With MACE-MPA-0+D3(BJ) (machine-learned potential), we obtain for MgZnBr4 (P2/m) a bulk modulus of 24 GPa. With rev-vdW-DF2, we obtain for BePbF4 (Pnma) a volume of 14.5 Å³ per atom. Experiment gives BePbF4 (Pnma) a volume of 12.91 Å³/atom (diffraction). Calculations on KBrF6 (R-3) with DFT (PBEsol) yield a density of 3.196 g/cm³, a mean distance to the nearest neighbour of 2.012 Å, a lattice constant a of 7.566 Å, a lattice constant c of 7.327 Å and a mean distance from the K site to its 12 nearest neighbours of 2.929 Å. In the lab, it shows a = 7.445, c = 7.287 Å (K[AsF6] type, single crystal, 100 K, single-crystal XRD). With PBE+D3(BJ), we obtain for TaTi2SnSe8 (P2/m) (sheared by +3.38% between the [100] and [010] axes) a mean distance to the nearest neighbour of 2.576 Å, a shortest distance from Sn to its first shell of neighbours of 2.685 Å and a longest distance from Sn to its first shell of neighbours of 2.727 Å. With DFT (PBEsol), we obtain for HgNO3 (R3m) a formation energy of -0.25 eV per atom. With WC, we obtain for Cs2MnS2 (Ibam) (+1.5% strain applied along the [001] axis) a largest spin moment on one atom of 4.292 μB. With PET-OMat-S (machine-learned potential), we obtain for YInAlN3 (P4mm) a formation energy of -0.71 eV per atom. Calculations on ZrTiN2O (Cm) (ε = +1.6% along [100], all other strain components zero) with DFT (PBEsol) yield an energy relative to the unstrained cell of 2.418 meV/atom and a uniaxial stress, positive in tension of 4.780 GPa. With rSCAN, we obtain for ordered Pt2Ge0.5Sn0.5 (P-6m2) a computed band gap of 0.00 eV. Calculations on Y2TaNbO8 (P2) with r2SCAN meta-GGA yield a lattice constant a of 5.116 Å, a lattice constant b of 5.447 Å, a lattice constant c of 5.311 Å, a density of 6.542 g/cm³, a mean distance to the nearest neighbour of 1.974 Å and a β of the conventional cell of 96.15 °. With vdW-DF-cx, we obtain for a 2D slab of TiZrBi2Br2 (remark: doubtful: it includes the strain energy of another functional's geometry) a formation energy of -0.59 eV per atom. With PBE+D3(BJ), we obtain for CuSnO2 (P4mm) ((001) biaxial strain, ε = -3.6%) a density of states within about 0.2 eV of the Fermi level of 0.247 states/eV per atom and a mean Fermi velocity of 4.986 10⁵ m/s. Calculations on Ga6P5As (P3m1) (using the In6P5As cell parameters) with DFT (PBE) yield a computed band gap of 0.00 eV. With DFT (PBEsol), we obtain for Pb2HfSnO6 (P4/mmm) a volume of 13.7 Å³ per atom. Calculations on ordered W0.5Mo0.5Sb (P-6m2) with DFT (PBE) yield a lattice constant a of 3.571 Å, a lattice constant c of 7.255 Å, a density of 10.85 g/cm³, a mean distance to the nearest neighbour of 2.744 Å, a shortest distance from Sb to its first shell of neighbours of 2.743 Å and a longest distance from Sb to its first shell of neighbours of 2.749 Å. Calculations on perovskite KMgF3 with PET-OMat-S (machine-learned potential) yield a volume of 13.3 Å³ per atom. Experimentally, it has a volume of 12.67 Å³/atom (diffraction). With rev-vdW-DF2, we obtain for GeTe (Cmcm) a volume of 27.8 Å³ per atom. Experiment gives GeTe (Fm-3m) a volume of 26.81 Å³/atom (diffraction). With DFT (PBE), we obtain for InBTeF4 (F-43m) (using the InBSeF4 cell parameters) a density of states within about 0.2 eV of the Fermi level of 0.067 states/eV per atom. Calculations on Ru3Sb (Pm-3m) with DFT (PBEsol) yield a formation energy of 0.29 eV per atom. With TPSS, we obtain for BaSrTiPbO6 (Pmm2) ((001) biaxial strain, ε = +0.8%) a computed band gap of 1.36 eV. With DFT (PBEsol), we obtain for Zr5TiN6 (C2/m) (+1.5% strain applied along the [001] axis) a longest distance from N to its first shell of neighbours of 2.335 Å and a mean transverse strain of -0.405 %. Calculations on ordered In0.5Ga0.5S (P-6m2) with r2SCAN+D3(BJ) yield a computed band gap of 1.57 eV. Calculations on TaPtS4 (P2/m) (under 0.5 GPa) with PBE+D3(BJ) yield a volume of 18.8 Å³ per atom. With DFT (PBEsol), we obtain for alpha-quartz GeO2 a density of 4.252 g/cm³, a mean distance to the nearest neighbour of 1.752 Å, a lattice constant a of 4.987 Å, a lattice constant c of 5.691 Å and a mean distance from the Ge site to its 4 nearest neighbours of 1.755 Å. In experiments on GeO2 (P3221), the density is 4.25 g/cm³ (hexagonal, 298 K) and a = 4.987, c = 5.652 Å (alpha-quartz type, 300 K, diffraction).